The (110) surface plane of SrCa2Au3 intermetallic [No. 123] (7.7 Å thick) was studied in HISS, where its calculated band gap equals 0.0 eV. The (11-20) surface plane of SrPdSb (strontium palladium antimonide) [No. 187] (9.1 Å thick) was studied in HSE06, where its calculated band gap equals 0.0 eV. The (100) surface plane of CrAu8Ag2 intermetallic [No. 2] (9.8 Å thick) was studied in HSE06 (remark: not the ground state), where its calculated band gap equals 0.0 eV. Within HSE06, a (110)-oriented film of TiTaWAl intermetallic (approximately 12 Å thick, with Cu on the outermost Al sites) is found to have a calculated band gap of 0.0 eV. Co2Pd3Ni intermetallic [No. 156] was studied in HSE06, where its calculated band gap equals 0.0 eV. Within HISS, KLiZnO2 (potassium lithium zinc oxide) [No. 12] is found to have a calculated band gap of 4.8 eV. The (110) surface plane of HfGe (hafnium germanide) [No. 63] (10.4 Å thick) was studied in r2SCAN, where its calculated band gap equals 0.0 eV. Measurements on bulk HfGe (Pnma) find a band gap of 0 eV (metallic, no gap). The (11-20) surface plane of Co3Zn intermetallic [No. 166] (3.8 Å thick) was studied in HISS, where its calculated band gap equals 0.0 eV. Within HISS, Ag2Te3 [Immm] is found to have a calculated band gap of 0.0 eV. Within HLE17, a two-dimensional structure of HfTaV2S8 (hafnium tantalum vanadium sulfide) [No. 10] (1L) is found to have a calculated band gap of 0.0 eV. Within TM, Y2SbTe (110) [No. 123] (18.3 Å thick) is found to have a calculated band gap of 0.0 eV. Ti3MoC3N (11-20) [No. 160] (6.0 Å thick) was studied in PBEsol, where its calculated band gap equals 0.0 eV. A two-dimensional structure of InSbSTe2 [No. 6] (1L) was studied in LDA, where its calculated band gap equals 0.4 eV. Within HSE06, ErPd2Si2 (erbium palladium silicide) [No. 139] is found to have a calculated band gap of 0.0 eV. Within HSE06, the (001) surface of GaAlCl4 [P21/c] (4.7 Å film) is found to have a calculated band gap of 5.4 eV. V5Al intermetallic [No. 65] was studied in HSE06, where its calculated band gap equals 0.0 eV.